With B1WC, we obtain for GaInPAs in Pmm2, #25 (at 2 GPa) a computed lowest direct band-gap energy E_dir of 1.266 eV. Calculations on β-uranium disilicide in P6/mmm, #191 (+2% biaxial strain parallel to (10-10)) with DFT-r2SCAN (remark: without LO-TO splitting) yield an ω_max(Γ) of 426 cm⁻¹. Calculations on TlCdSbBr6 in P312, #149 with DFT-r2SCAN (remark: without LO-TO splitting) yield an ω_max(Γ) of 165 cm⁻¹. Calculations on MgScNO in Pbcm, #57 (at 3 GPa) with DFT-r2SCAN yield a V/N of 12 Å³/atom. With DFT (LDA), we obtain for CsRbAg6Te4 in C2/m, #12 (under uniaxial strain of +0.8% in the [001] direction) a computed lowest direct band-gap energy E_dir of 2.114 eV. With vdW-DF, we obtain for hafnium oxide in Pa-3, #205 (remark: doubtful) a directional harmonic mean hole mass ⟨1/mh*⟩⁻¹ of 1.264 mₑ. Calculations on ZnPbHg6Se8 in Pm, #6 with GAM (remark: doubtful: the gap is so narrow that the bands may be crossed or inverted) yield a computed E_gap of 0.0 eV. With r²SCAN+rVV10, we obtain for CaAsS3 in R-3, #148 (remark: doubtful: it includes the strain energy of another functional's geometry) an enthalpy of formation of -1.0 eV/atom. With DFT-r2SCAN, we obtain for wurtzite mercury selenide in P6_3mc, #186 a compression modulus of 50 GPa. In experiments on HgSe (zinc blende, F-43m), the bulk modulus is 51.6 GPa (high-pressure elastic constant measurement). With DFT-PBEsol, we obtain for FePtSi in P6_3/mmc, #194 (in the FeNiSi lattice) a stiffness matrix element C44 of 98.99 GPa and a largest local magnetic moment (spin contribution) of 0.215 μB. With DFT-PBEsol, we obtain for FePdAl2 in P4/mmm a density of electronic states g(E) within roughly 0.2 eV on either side of the Fermi level of 0.292 states/eV per atom, an average vF of 4.750 10⁵ m/s, an isotropic shear modulus μ (Hill approximation) of 102.2 GPa, a VRH Young's modulus of 258.5 GPa, a stiffness matrix element C11 of 293.6 GPa and a stiffness matrix element C12 of 133.1 GPa. With SevenNet-0 (machine-learned potential), we obtain for Ga8As3Sb5 in P3m1, #156 a V/N of 28 Å³/atom. Calculations on Ti2Bi in I4/mmm, #139 (at 4 GPa) with PET-OMat-S (machine-learned potential) yield a V/N of 20 Å³/atom. Calculations on UFe2P2 in P4/nmm (+1.5% biaxial strain in the (001) plane) with DFT-r2SCAN (remark: doubtful) yield a density of electronic states g(E) within roughly 0.2 eV on either side of the Fermi level of 0.924 states/eV per atom, a spin polarisation of the electronic states near the Fermi level of -55.89 %, a largest local magnetic moment (spin contribution) of 2.301 μB, an E_strained − E_unstrained of -77.97 meV atom⁻¹ and a direction-averaged in-plane stress σip (positive for tension) of 3.436 GPa. Calculations on Fe3Pt2PdNi6 in Pmm2, #25 (at 2.5 GPa) with DFT-HSE06 yield a computed E_gap of 0.0 eV. With DFT-HSE06, we obtain for Mn2Fe2CoNi3 in Fmmm, #69 a computed E_gap of 0.0 eV. With r²SCAN+D3(BJ), we obtain for C6H6AlIO2 in P-1, #2 an enthalpy of formation of -0.5 eV/atom. With OFR2, we obtain for Ir3Cd7 in Im-3m, #229 (-1.5% biaxial strain parallel to (111)) a density of electronic states g(E) within roughly 0.4 eV on either side of the Fermi level of 0.493 states/eV per atom. With DFT-PBEsol, we obtain for Co3Pd2Si5 in P4/mmm, #123 a density of electronic states g(E) within roughly 0.2 eV on either side of the Fermi level of 0.726 states/eV per atom, an isotropic shear modulus μ (Hill approximation) of 38.02 GPa, a VRH Young's modulus of 107.6 GPa, a stiffness matrix element C11 of 252.7 GPa, a stiffness matrix element C12 of 186.1 GPa and a stiffness matrix element C13 of 191.9 GPa. With DFT-r2SCAN, we obtain for Mg2NaAlSe4 in I-42m an isotropic shear modulus μ (Hill approximation) of 14.01 GPa, a VRH Young's modulus of 37.90 GPa, a stiffness matrix element C11 of 67.52 GPa, a stiffness matrix element C12 of 35.27 GPa and a stiffness matrix element C13 of 39.25 GPa. Calculations on K2TaNbO6 in P4/mmm, #123 with DFT-PBEsol yield a structural energy difference relative to the Cm form of 2.28 meV atom⁻¹. With DFT-r2SCAN, we obtain for SnGe4Se5 in C2/m, #12 a V/N of 23 Å³/atom. With DD-RSH-CAM, we obtain for Bi2LaGaO6 in R3, #146 a photon energy at which the absorption coefficient reaches 10 μm⁻¹ of 4.849 eV, a power reflection coefficient at 589 nm of 14.94 %, a RI at 589 nm of 2.260, an optical extinction coefficient at a wavelength of 589 nm of 0.000, a RI at 193 nm of 2.899 and an optical extinction coefficient at a wavelength of 193 nm of 1.274. Calculations on TiMo2Si3C6 in P3m1, #156 with DFT-r2SCAN yield a V/N of 12 Å³/atom.